Compound, Symmetry, Method, Remark, Bulk modulus [GPa], measured
Mg4GaSn, P4/mmm, PBEsol, -, 44, -
LaBS3, P21/m, SevenNet-0 (machine-learned potential), -, 37, -
Cr5Mo4, No. 139, PBEsol, -, 273, -
AlTi3Zn, No. 63, PET-OMat-S (machine-learned potential), -, 106, -
AlMoNb3W, No. 8, PET-OMat-S (machine-learned potential), -, 182, -
In2Pd6Sc3Y, No. 71, PET-MAD-S 1.6 (machine-learned potential), -, 102, -
fluorite-type magnesium fluoride, -, PBEsol, -, 114, "MgF2 (rutile, P42/mnm): bulk modulus = 97.1 GPa (single crystal, 298 K, isothermal, pressure derivative fixed at 5.1, high-pressure X-ray diffraction)"
CN3Si2Ti8, No. 8, PET-OMAD-S (machine-learned potential), -, 187, -
AuHfNb, No. 129, PBEsol, -, 167, -
GaInSe3, No. 9, PBEsol, -, 29, -
Hf3Pd2CuZn3, P-62m, PET-OMat-S (machine-learned potential), -, 123, -
Sc2RhGeSi, C2/m, MACE-MPA-0 (machine-learned potential), -, 106, -
zinc germanium phosphide (ZnGeP2), No. 5, r²SCAN, -, 85, ZnGeP2 (I-42d): bulk modulus = 79 GPa (energy-dispersive x-ray diffraction in a diamond anvil cell)
AgRh3Pt5, Fmm2, PBEsol, -, 264, -
Hf3S5Te, No. 146, PET-OMat-S+D3(BJ) (machine-learned potential), -, 34, -
Co5Si3, No. 65, PET-OMat-S (machine-learned potential), -, 222, -
InPdPtSc, No. 216, PBEsol, -, 150, -
O6Rh2Sr, No. 162, MACE-MPA-0 (machine-learned potential), -, 81, -
Ba2CuNi, No. 160, MACE-MPA-0 (machine-learned potential), -, 11, -
C2GaSnZr4, No. 187, PET-OMAD-S (machine-learned potential), -, 123, -
CdMgP4Zn4, No. 12, PET-OMat-S (machine-learned potential), -, 67, -
Ge8Si3Sn5, No. 6, optB88-vdW, -, 48, -
Sr2IrBiO6, P-1, r²SCAN, not the ground state; doubtful, 133, -
BrSbSr2, No. 166, PBEsol, -, 25, -
Au2BaS3SeSn, No. 1, PET-OMat-S (machine-learned potential), -, 24, -
BiCuSr, No. 63, PBEsol, -, 46, -
CdHgIn8Sb8Se2, No. 8, PET-OMat-S (machine-learned potential), -, 39, -
Co4Pd3, No. 156, MACE-MPA-0 (machine-learned potential), -, 174, -
CoNiRu, No. 12, PBEsol, -, 259, -
MnFe2Co2, P3m1, MEAM (force field), -, 183, -
Nb12Ga6BC5, P-31m, SevenNet-l3i5 (machine-learned potential), -, 171, -
In2LaSc2YZn2, No. 115, r²SCAN, -, 63, -